DFT results

rhombohedral BaHgO2 in R-3m
functional: HSEsol
volume per atom: 23.1 A^3/atom
experimental value: BaHgO2 (P6322): volume = 20.59 Å³/atom (diffraction)

hexagonal Li2Zr3Ge3 in P6_3/mcm, treated as non-magnetic
functional: r2SCAN meta-GGA
volume per atom: 18.6 A^3/atom